Computed values

r²SCAN+rVV10 run on Cd₄HgS₄Se [Cm, no. 8], (010) surface, 4.2 Å film finished: calculated smallest direct gap = 2.162 eV
DFT-PBEsol run on KNaTeBr₆ [P312, no. 149], (11-20) surface, 11.0 Å film finished: calculated smallest direct gap = 1.067 eV
DFT-HSE06 run on Cs2CdAsH [P21/m], (010) surface, 6.7 Å film finished: calculated smallest direct gap = 1.241 eV
DFT-HSE06 run on K₂CdSiTe₄ [I-42m, no. 121], (100) surface, 12.7 Å film finished: calculated smallest direct gap = 2.228 eV
DFT-HSE06 run on lanthanum vanadate [I4₁/a, no. 88] finished: calculated smallest direct gap = 4.932 eV
r²SCAN+D3(BJ)-ATM+SOC run on Sn2Se3Te [Pm], sheet, 2 layers (remark: doubtful: the gap is so narrow that the bands may be crossed or inverted) finished: calculated smallest direct gap = 0.233 eV
DFT-r2SCAN run on CsLiSeO4 [F-43m] finished: calculated smallest direct gap = 4.938 eV
DFT-HSE06 run on tin monoxide [P2₁2₁2₁, no. 19], (010) surface, 8.2 Å film finished: calculated smallest direct gap = 2.366 eV; vs experimental value: bulk SnO (P4/nmm): smallest direct gap 2.27 eV
DFT-PBEsol run on rubidium lithium tin fluoride (RbLiSnF₆) [P312, no. 149], (11-20) surface, 8.1 Å film finished: calculated smallest direct gap = 2.361 eV
HISS run on Cd2SnO4 [Pbam] finished: calculated smallest direct gap = 3.073 eV
DFT-HSE06 run on YNbN₂O [Pmc2₁, no. 26], (010) surface, 12.3 Å film finished: calculated smallest direct gap = 3.263 eV
HISS run on potassium trifluorostannate(II) [R-3, no. 148], (10-11) surface, 10.7 Å film finished: calculated smallest direct gap = 5.129 eV
DFT-r2SCAN run on chromium disilicide [Fddd, no. 70] (remark: doubtful: the gap is so narrow that the bands may be crossed or inverted) finished: calculated smallest direct gap = 0.583 eV; vs experimental value: CrSi2 (P6222): smallest direct gap 0.67 eV (optical absorption)
HSEsol run on barium strontium sulfide (Ba₂SrS₃) [P-3m1, no. 164], (10-10) surface, 11.4 Å film finished: calculated smallest direct gap = 2.260 eV
HSE12s run on Pb3Se2Te [P-3m1] finished: calculated smallest direct gap = 0.844 eV
DFT-HSE06 run on RhAsP [P21], (100) surface, 16.2 Å film (remark: doubtful) finished: calculated smallest direct gap = 0.528 eV
DFT-r2SCAN run on barium copper sulfur fluoride [P4/nmm, no. 129], (100) surface, 16.1 Å film finished: calculated smallest direct gap = 1.953 eV; vs experimental value: bulk BaCuSF (P4/nmm): optical gap 3.2 eV (at about 300 K)
HSEsol+SOC run on ZrGe2O6, (10-11) film, about 12 Å thick (on the ordered crystal's own axes) finished: calculated smallest direct gap = 4.970 eV
MS0 run on silver aluminate, thin (100)-oriented layer, about 11 Å thick finished: calculated smallest direct gap = 1.126 eV
HISS run on SrGeOSe₂ [P2₁2₁2₁, no. 19] finished: calculated smallest direct gap = 3.990 eV, hole mass (harmonic mean over directions) = 0.849 m_e; vs experimental value: band gap 3.16 eV (UV-vis diffuse reflectance)
SG4 run on TlAsS₂ [P-1, no. 2], 2D sheet, 2 layers finished: calculated smallest direct gap = 1.431 eV; vs experimental value: bulk TlAsS2 (lorandite, P21/c): band gap 2.25 eV (single crystal, polarized optical spectroscopy)
HSE06+D3(BJ) run on ThSe2Cl2 [C2/m], sheet, 2 layers finished: calculated smallest direct gap = 2.479 eV, hole mass (harmonic mean over directions) = 4.521 m_e
HISS+SOC run on YHfCoAs2 [P63mc], (11-20) surface, 8.0 Å film finished: calculated smallest direct gap = 0.703 eV
DFT-HSE06 run on MgCd3SSe3 [Cm], (010) surface, 6.4 Å film finished: calculated smallest direct gap = 2.921 eV
vdW-DF3-opt1 run on LiO2 [Pbca], (001) surface, 7.4 Å film finished: calculated smallest direct gap = 0.480 eV
HISS run on barium palladium oxide (BaPdO₃) [C2/m, no. 12], (100) surface, 14.6 Å film finished: calculated smallest direct gap = 4.249 eV
TASK run on MgNb2S4 [Pnnm] finished: calculated smallest direct gap = 1.396 eV
DFT (LDA) run on chalcopyrite GaAlAs₂, (110) surface, 6.0 Å film finished: calculated smallest direct gap = 0.481 eV
r²SCAN+SOC run on PtSnS [Pca21] finished: calculated smallest direct gap = 0.969 eV
DFT-HSE06 run on Na₄OI₂ [I4/mmm, no. 139], (100) surface, 9.3 Å film finished: calculated smallest direct gap = 3.361 eV
LDA (VWN) run on mercuric bromide [P-3m1, no. 164], 2D sheet, 3 layers finished: calculated smallest direct gap = 1.579 eV; vs experimental value: bulk HgBr2 (Cmc21): band gap 3.3 eV
HSEsol run on Ag₂CdGeSeTe₃ [Cm, no. 8], (010) surface, 13.3 Å film finished: calculated smallest direct gap = 1.057 eV